Calculated properties

Task: estimate the r2SCAN meta-GGA result for tetragonal Fe2RuGe7(101) surface in I4/mmm.
Answer: E_surf 1.1 J/m^2

Task: estimate the r2SCAN meta-GGA result for orthorhombic TaMnAl(211) surface in Imma.
Answer: E_surf 2.4 J/m^2

Task: estimate the r2SCAN meta-GGA result for rhombohedral Ni9Ge in R-3m (remark: the magnetic order is undecided).
Answer: largest site-resolved magnetic moment 0.84 μ_B, Js 0.53 T, abs((N_↑ − N_↓)/(N_↑ + N_↓)) at EF 67 % and energy advantage of parallel spin alignment over the best alternative arrangement 1 meV per magnetic atom

Q: What does HSE06 with spin-orbit coupling give for antiperovskite Sr3SbN in Pm-3m?
A: The calculated Eg is 0.9 eV.
In the lab, Sr3SbN (Pm-3m) shows an optical gap of 1.15 eV (at an unstated temperature, by diffuse reflectance, on a powder).

Task: estimate the r2SCAN meta-GGA result for monoclinic Cu2TaO3 in P2/c.
Answer: enthalpy of formation -1.9 eV/atom

Q: What does r2SCAN meta-GGA give for hexagonal CaMn3Si2 in P6/mmm?
A: The cell volume per atom is 16 Å³/atom.

Q: What does PET-MAD, harmonic, on a structure that the potential relaxed and DFT didn't give for orthorhombic TiAlAs2 in Pmn21?
A: The MLIP-predicted lowest ω_opt(Γ) (< 0 if imaginary) is 12 cm-1, the highest zone-centre mode wavenumber from an ML force field neglecting LO/TO splitting is 398 cm-1, the lowest phonon frequency at cell-doubling wavevectors from a machine-learning potential (negative if imaginary) is 5 cm-1, the largest imaginary phonon frequency from a machine-learning potential (given as negative, 0 if none) is 0 cm-1, the maximum phonon frequency (machine-learning potential) is 412 cm-1 and the MLIP-predicted mean phonon wavenumber is 214 cm-1.

Q: What does r²SCAN+U give for rhombohedral InCr2W2O3F9 in R32?
A: The net spin moment is 0.0 μ_B/atom.

Q: What does r2SCAN meta-GGA give for the (10-12) surface of Au3Ga4Al2 in P-3m1?
A: The E_vac − EF is 4.5 eV.

Task: estimate the r²SCAN+U result for YMnInO5 in C2/m.
Answer: theoretical density 5.68 g/cm³ and signed distance to the hull of all other phases (positive above) 67 meV per atom

Task: estimate the r²SCAN+rVV10 result for orthorhombic Au3P2 in Cmcm (nonmagnetic calculation).
Answer: enthalpy of formation 0.0 eV/atom

Task: estimate the r²SCAN+U result for triclinic Cu3ZnFe8O16 in P1.
Answer: calculated lowest direct bandgap 0.99 eV

Task: estimate the r²SCAN+U result for orthorhombic CuNiCoFeO4 in Pbca.
Answer: largest site-resolved magnetic moment 3.86 μ_B, Js 0.00 T and energy advantage of parallel spin alignment over the best alternative arrangement -69 meV per magnetic atom

Task: estimate the diffusion Monte Carlo on cohesion (with LDA's fixed nodes, against r²SCAN) result for Cs3Ba2Mg3I13 in P63/m.
Answer: change in cohesive energy on going from DFT to diffusion QMC 0.10 eV/atom

Task: estimate the HSE06 hybrid DFT result for hexagonal molybdenum dioxide (MoO2) in P63/mmc.
Answer: calculated lowest direct bandgap 2.25 eV and calculated fundamental gap including spin–orbit effects 1.18 eV

Task: estimate the r2SCAN meta-GGA result for HfPdGe in P-62m.
Answer: net spin moment 0.0 μ_B/atom